Computed values

| Compound | Space group | Method | Remark | Calculated band-gap energy [eV] | measured |
|---|---|---|---|---|---|
| demicheleite-(I) (bismuth sulfoiodide) | - | r²SCAN+rVV10 | - | 2.1 | optical gap 1.58 eV (light polarised E perpendicular to c) |
| Sr2Fe2OS2F2 | I4/mmm | DFT-r2SCAN | - | 0.6 | - |
| CeAs | Fm-3m | r²SCAN+rVV10 | - | 0.0 | - |
| MgTiRhGa intermetallic | F-43m | DFT-r2SCAN | - | 0.9 | - |
| KNdW2O8 | C2/m | DFT-r2SCAN | 4f levels left out | 4.1 | - |
| Cu3AsS4 | P-43m | DFT-r2SCAN | - | 0.0 | Cu3AsS4 (Pmn21): band gap 1.24 eV |
| magnesium hexafluorosilicate | R-3 | DFT-r2SCAN | - | 8.9 | - |
| Ti3TaC4 | Pm-3m | DFT-r2SCAN | - | 0.0 | - |
| bismuth aluminum oxide Bi3Al5O12 | Ia-3d | DFT-r2SCAN | - | 3.6 | - |
| yttrium zinc oxide Y2ZnO4 | C2/m | DFT-r2SCAN | - | 3.5 | - |
| LaYO2(O2) | Cm | DFT-r2SCAN | - | 4.1 | - |
| zeolite ABW-type LiZnAsO4·H2O | - | DFT-r2SCAN | - | 4.0 | - |
| lithium iridium hydride Li3IrH6 | Pnma | DFT-r2SCAN | - | 3.5 | - |
| gadolinium bismuth oxide Gd3Bi2O8 | Cm | DFT-r2SCAN | - | 0.1 | - |
| sodium tantalum chloride | P21/c | r²SCAN+rVV10 | - | 3.2 | - |
| Sr2Cu3O4Cl2 | I4/mmm | DFT-r2SCAN | - | 0.2 | - |